Simulation summary

SrFe3O4 (R-3c)
functional: PBE+U
largest atomic spin magnetic moment: 3.740 μB

Mn2Se3O9 (P63/m)
functional: DFT-r2SCAN
magnetization M: 0.6 μB per atom

α-Ta2C (P-3m1), under biaxial strain of -1% in the (0001) plane
functional: WC
DOS within ~0.2 eV of EF: 0.228 states/eV per atom

paraelectric LiTaO3
functional: DFT-PBEsol
remark: doubtful
me*: 0.61 m0

tungstenite (WS2) (P63/mmc)
functional: vdW-DF-cx
average volume per atom: 18 Å³ per atom
observed: volume = 17.68 Å³/atom (diffraction)

HfSnGe2O8 (Cm)
functional: DFT-PBE
me*: 0.34 m0

K2NaVO3 (P42/mnm)
functional: PBE+U
magnetization M: 0.0 μB per atom

RbNa2NiF5 (P4/mbm)
functional: PBE+U
average volume per atom: 15 Å³ per atom

KEuPd5Cu5 (Cmm2), under biaxial strain of +0.75% in the (001) plane
functional: DFT-PBEsol
longest Eu–neighbour distance in the first coordination sphere: 3.450 Å
lattice strain Δd/d0 of the (001) planes: -0.609 %

Zn2SnGeO6 (R3), +2% biaxial strain in the (0001) plane
functional: DFT-r2SCAN
computed band-gap energy: 2.0 eV

ZrTiNbN3 (P3m1), [11-20]–[0001] shear strain: +3.6%
functional: DFT-PBEsol
DOS within ~0.2 eV of EF: 0.397 states/eV per atom
ΔE vs. the undeformed cell: 8.782 meV atom⁻¹
shear stress: 7.616 GPa

ordered Si3.5Ge1.5C2 (Cm)
functional: DFT-r2SCAN
remark: doubtful: it includes the strain energy of another functional's geometry
formation enthalpy: 0.2 eV/atom

KLiTe (P4/nmm), under biaxial strain of +1.5% in the (001) plane
functional: rev-vdW-DF2
ΔE vs. the undeformed cell: 1.430 meV atom⁻¹
half-trace of the in-plane stress tensor (compression negative): 0.567 GPa

Sr3Fe2O5Br2 (I4/mmm), +2.25% uniaxial strain along [001], other dimensions held
functional: PBE+D3(BJ)
DOS within ~0.4 eV of EF: 0.337 states/eV per atom
spin polarization ratio near the Fermi energy: -26.11 %
largest atomic spin magnetic moment: 3.280 μB
ΔE vs. the undeformed cell: 0.655 meV atom⁻¹
uniaxial normal stress (compression negative): 0.735 GPa
observed: unstrained Sr3Fe2O5Br2 (I4/mmm): ordered moment = 4.07 μB (for Fe, 2 K, neutron powder diffraction)

NbTi3Si8 (Pmm2), ε_[100] = +1%, uniaxial
functional: rSCAN
remark: doubtful: the average over energy may be far from the value at the Fermi level itself, and can even change the other way
DOS within ~0.4 eV of EF: 0.304 states/eV per atom

ordered EuGa0.5Al1.5 (R-3m), under biaxial strain of -2.25% in the (0001) plane
functional: DFT-PBEsol
unit cell dimension a: 5.449 Å
c-axis length: 13.96 Å
ρ_calc: 6.309 g cm⁻³
mean NN distance: 2.895 Å
shortest bond length from Eu to its first coordination sphere: 3.194 Å
longest Eu–neighbour distance in the first coordination sphere: 3.550 Å